formula	space group	system	theory	remark	result	measured
CsO	Immm	at 2 GPa	GGA-PBE	-	lattice constant a 4.274 Å; lattice constant b 6.382 Å; c 7.481 Å; crystallographic density D_x 4.847 g/cc; mean NN distance 2.223 Å; shortest Cs nearest-neighbour distance 2.933 Å	CsO (Immm): a = 4.322 Å (experimental cell quoted beside DFT, on the paper's own axes); CsO (Immm) at ambient pressure: density = 4.74 g/cm³ (powder, X-ray density)
MgCdZnO3	P3m1, trigonal	+1.5% uniaxial strain along [0001]	GGA-PBE	-	calculated energy band gap 0.5 eV	-
Ti4PtNi3Si4	Pm, monoclinic	+2.4% biaxial strain in the (001) plane	r²SCAN	-	longest center-to-vertex distance in the Si coordination polyhedron 2.728 Å; strain along the (001) plane normal -1.563 %	-
ordered W0.5Mo0.5Se1.75Te0.25	Pm, monoclinic	+1.5% biaxial strain in the (100) plane, other dimensions held	HSE06@PBE	-	calculated E_g (direct) 1.708 eV	-
platinum(IV) sulfide	-	isolated sheet	LDA	-	electron affinity χ 4.5 eV	-
ZnSnCl6	R-3, rhombohedral	-	MACE-MPA-0 (machine-learned potential)	-	lowest zone-center optical phonon frequency (negative if imaginary) 50.74 cm⁻¹	-
Mn5FeSn2	Amm2, orthorhombic	at 15 GPa	GGA-PBE	doubtful	density of states within about 0.2 eV of the Fermi energy 0.661 states/eV per atom; spin polarisation near the Fermi level 10.04 %	-
In2MnFeO6	P-6m2, hexagonal	+3.38% shear strain between [0001] and [1-100]	LDA	doubtful	density of states within about 0.2 eV of the Fermi energy 0.100 states/eV per atom; spin polarisation near the Fermi level -38.40 %	-
pyrochlore Cd2Ru2O7	-	-	GGA-PBE	doubtful: it includes the strain energy of another functional's geometry	formation energy per atom -1.0 eV/atom	-
HfTiSi2	Pmc21	-0.75% biaxial strain in the (001) plane	GGA-PBE	-	lattice constant a 3.691 Å; lattice constant b 5.104 Å; c 6.794 Å; crystallographic density D_x 7.331 g/cc; mean NN distance 2.527 Å; shortest Ti nearest-neighbour distance 2.647 Å	-
LaHg2	P6/mmm, hexagonal	-3% biaxial strain in the (0001) plane	r²SCAN	-	lowest zone-center optical phonon frequency (negative if imaginary) 43.82 cm⁻¹	-
WMoS2Se2	P-6m2	-	PBEsol+D3(BJ)-ATM	-	conduction-band effective mass 0.44 m₀	-
MgMnS2	C2/m, monoclinic	+1.5% shear strain between [001] and [010]	GGA-PBE	-	direction-averaged hole mass m_h (harmonic mean) 0.893 m₀; highest spin magnetic moment among all atomic sites 4.180 μ_B; strain energy per atom 11.01 meV per atom; shearing stress (τ) 0.366 GPa	-
LiGaMo2O8	P-1, triclinic	-3.6% biaxial strain in the (010) plane, other dimensions held	GGA-PBEsol	-	strain energy per atom 14.12 meV per atom; mean in-plane normal stress in the tension-positive convention -5.320 GPa	-
YMn6Ga6	Immm, orthorhombic	-	GGA-PBE	-	cell volume per atom 15 Å³ per atom	-
ZrO2	Pca21	-	r²SCAN	-	cell volume per atom 11 Å³ per atom	volume = 11.28 Å³/atom (diffraction)
SnGe2	C2/m	+3% biaxial strain in the (001) plane	revPBE	-	density of states within about 0.2 eV of the Fermi energy 0.062 states/eV per atom	-
Ta2NbVO10	Pm	+3% uniaxial strain along [100]	r²SCAN	doubtful	strain energy per atom 6.616 meV per atom	-
ordered CsSn0.5Ge0.5Cl3	P4/m, tetragonal	-	MACE-MPA-0 (machine-learned potential)	without LO-TO splitting	maximum zone-center phonon frequency (no LO-TO splitting) 275 cm⁻¹	-
E-phase TiNiSi	-	-1.5% biaxial strain in the (010) plane, other dimensions held	GGA-PBEsol	-	mean NN distance 2.357 Å; shortest Si nearest-neighbour distance 2.266 Å; longest center-to-vertex distance in the Si coordination polyhedron 2.590 Å	-
ReMoTe4	P-6m2, hexagonal	-	LDA	-	net spin moment 0.0 μ_B/atom	-
LaScTaNbO8	P2	-	r²SCAN	-	cell volume per atom 13 Å³ per atom	-
ScCu2InO4	P2/m	-3% uniaxial strain along [100]	GGA-PBEsol	-	conduction-band effective mass 0.63 m₀	-
ScSn3Si4	Pm-3m, cubic	+0.75% biaxial strain in the (001) plane	GGA-PBE	-	density of states within about 0.2 eV of the Fermi energy 0.616 states/eV per atom; strain energy per atom 1.002 meV per atom; mean in-plane normal stress in the tension-positive convention 1.080 GPa	-
ZrNbO4	P-4m2	-	MACE-MPA-0 (machine-learned potential)	-	C11 314.8 GPa; C12 225.0 GPa; C13 83.55 GPa; C33 280.7 GPa; C44 -36.38 GPa	-
Ni2Sn	P63/mmc, hexagonal	-	GGA-PBEsol	-	density of states within about 0.2 eV of the Fermi energy 0.607 states/eV per atom; Voigt–Reuss–Hill shear modulus 43.54 GPa; Hill-averaged Young's modulus 120.3 GPa; C11 257.5 GPa; C12 192.2 GPa; C13 79.66 GPa	-
AsNbTe4	-	isolated sheet	GGA-PBEsol	-	density of states within about 0.2 eV of the Fermi energy 0.481 states/eV per atom	-
CoNiCu2	Pmm2, orthorhombic	-	GGA-PBE	-	formation energy per atom 0.1 eV/atom	-
Ag2PtF6	P-3m1, trigonal	-	PET-MAD-S 1.6+D3(BJ) (machine-learned potential)	without LO-TO splitting	maximum zone-center phonon frequency (no LO-TO splitting) 573 cm⁻¹	-
GaAl2AsSb2	Cm	-	GGA-PBEsol	without LO-TO splitting	maximum zone-center phonon frequency (no LO-TO splitting) 339 cm⁻¹	-
ordered Ta0.5Nb0.5Co3	P-6m2, hexagonal	-	MACE-MPA-0 (machine-learned potential)	-	cell volume per atom 12 Å³ per atom	-
Cd3Sc2SiO8	Cm, monoclinic	-	SevenNet-0 (machine-learned potential)	-	lowest zone-center optical phonon frequency (negative if imaginary) -322.1 cm⁻¹	-